First-principles data

| formula | space group | system | method | result | measured |
|---|---|---|---|---|---|
| Fe3N | P6322 | +2% biaxial strain in the (11-20) plane, other dimensions held | GGA-PBEsol | net moment 1.51 μB/atom | unstrained Fe3N (P6322): net moment = 1.5 μB/atom |
| hexagonal TiB2 | - | - | PET-OMat-S (machine-learned potential) | lowest optical phonon at the zone centre (negative if imaginary) 501.4 cm⁻¹ | - |
| WSSe | - | sheet | HSE | calculated band gap 2.37 eV | - |
| Ag3Sb | Pmm2 | - | MACE-MPA-0 (machine-learned potential) | volume 20.2 Å³/atom | volume = 18.69 Å³/atom (diffraction) |
| Al2PAs | P-4m2 | +1.8% shear strain between [100] and [001] | PBE0 | calculated band gap 2.56 eV | - |
| Fe2Co3Pt3 | #115 | +1.6% biaxial strain in the (001) plane | AM05 | volume 12.7 Å³/atom | - |
| rock-salt SnTe | #225 | - | r²SCAN | bulk modulus 44 GPa | bulk modulus = 37.8 GPa (isotropic average of measured elastic constants) |
| C | #227 | +4.5% uniaxial strain along [001] | Tersoff (force field) | volume 5.9 Å³/atom | unstrained C (Fd-3m): volume = 5.67 Å³/atom (313 K, diffraction) |